{"compound": "O₆SSb₂", "space_group": "C2/c", "method": "HSE06", "computed direct gap Eg^dir [eV]": 4.52, "computed band gap including spin-orbit coupling [eV]": 4.37, "crystallographic density Dx [g/cm^3]": 4.49, "E_hull (compound itself excluded from the hull) [meV atom⁻¹]": 63, "experimental value": "O6SSb2 (phase not stated): density 4.89 g/cm³ (298 K)"}
{"compound": "tetragonal Cl₅CsPb₂", "space_group": "I4/mcm", "method": "HSE06", "computed band-gap energy [eV]": 4.79, "experimental value": "optical gap 4.46 eV (powder, diffuse reflectance onset)"}
{"compound": "NaNd3MnTi3O12", "space_group": "P1", "method": "r2SCAN+U", "OH* binding free energy ΔG_OH [eV]": -0.79, "overpotential for water oxidation to O₂ [V]": 1.20, "ΔG(OH* → O*) [eV]": 0.90, "absolute deviation of the OH* → O* reaction free energy from 1.6 eV [eV]": 0.70}
{"compound": "InLa₃O₆", "space_group": "Ia3̄", "method": "HSE06", "computed band-gap energy [eV]": 3.07}
{"compound": "Al₃₁O₄₈Rh", "space_group": "R3", "method": "r2SCAN", "computed band-gap energy [eV]": 3.38}
{"compound": "hexagonal perovskite derivative Ba₇MoNb₄O₂₀", "system": "(0001)-oriented surface, slab: large", "method": "the study of adsorption in HSE06 (starting from r2SCAN's structures)", "adsorption energy E_ads of CO calculated with the HSE06 hybrid functional [eV]": -0.17}
{"compound": "ordered Mg₀.₂₅Zn₀.₇₅O", "space_group": "Cm", "method": "HSE06", "total magnetic moment per atom [Bohr magnetons per atom]": 0.00}
{"compound": "GaPtZr₄", "space_group": "P4/mcc", "method": "r2SCAN", "crystallographic density Dx [g/cm^3]": 8.54, "E_hull (compound itself excluded from the hull) [meV atom⁻¹]": 16, "cohesive energy Ec [eV per atom]": 5.87, "density of states at the Fermi energy [per eV per atom]": 1.00}